Computed values

manganese monoarsenide (MnAs) [Fm-3m]
functional: r²SCAN
ΔHf: -0.40 eV/atom
experimental value: MnAs (P63/mmc): formation enthalpy -59.9 kJ/mol (powder)

LaGeO2N [C2/c], no spin
functional: PBE
ΔHf: -1.92 eV/atom

CdSi4P4Cl2 [P63mc]
functional: r2SCAN+rVV10
ΔHf: -0.49 eV/atom

LiSbO2 [Pc]
functional: PBE
ΔHf: -1.60 eV/atom

manganese(III) bromide (MnBr3) [Fddd]
functional: r2SCAN+rVV10
ΔHf: -0.94 eV/atom

Ti2O3(SO4) [F222]
functional: HSE06
ΔHf: -2.45 eV/atom

KInSnS4 [P21/m]
functional: r2SCAN+rVV10
ΔHf: -0.92 eV/atom

Rb2Li2SiS4 [C222]
functional: PBE
ΔHf: -1.23 eV/atom